Calculated properties

Measurements on Ni (Fm-3m) find a C12 of 150.8 GPa (fcc), a C44 of 124.7 GPa (single crystal, 293 K, adiabatic) and an ordered moment of 0.62 μB (for Ni, neutron scattering). When Ni (space group Fm$\bar{3}$m, no. 225) is calculated with DFT-PBEsol, the stiffness matrix element C12 is 183.6 GPa, the stiffness matrix element C44 is 148.2 GPa and the largest single-site spin moment (m$_{max}$) is 0.605 Bohr magnetons.
Measurements on Fe (Im-3m) find a C12 of 141 GPa (α, bcc, single crystal, 298 K), a C44 of 117 GPa (single crystal, 298 K), an ordered moment of 2.18 μB (for Fe, spin moment, 3d plus 4s, neutron diffraction), a transverse speed of sound of 3.24 km/s (polycrystal, 295 K) and a Debye temperature of 453 K (calorimetric, fit to whole heat capacity curve). We ran DFT-r2SCAN on bcc Fe (space group Im$\bar{3}$m, no. 229) and found that its stiffness matrix element C12 is 152.2 GPa, its stiffness matrix element C44 is 109.1 GPa, its largest single-site spin moment (m$_{max}$) is 2.821 Bohr magnetons, its polycrystalline transverse sound velocity is 2.975 km s⁻¹ and its θ$_{D}$ from elastic constants is 434.6 K.
As measured, Co (Fm-3m) has a C12 of 160 GPa (298 K), a C44 of 92 GPa (298 K) and a Poisson's ratio of 0.337 (β (fcc), 298 K). As measured, Co (P63/mmc) has a longitudinal speed of sound of 5.827 km/s (298 K) and a transverse speed of sound of 3.04 km/s. As measured, Co (cubic close-packed (fcc), nanocrystalline, Fm-3m) has an ordered moment of 1.8 μB (film, 21.6 nm, for Co, 300 K, SQUID magnetometry). When Co (space group Fm-3m) is calculated with DFT (LDA), the stiffness matrix element C12 is 218.8 GPa, the stiffness matrix element C44 is 189.5 GPa, the largest single-site spin moment (m$_{max}$) is 1.472 Bohr magnetons, the VRH Poisson's ratio is 0.296, the longitudinal wave velocity of the polycrystalline aggregate is 6.623 km s⁻¹ and the polycrystalline transverse sound velocity is 3.562 km s⁻¹.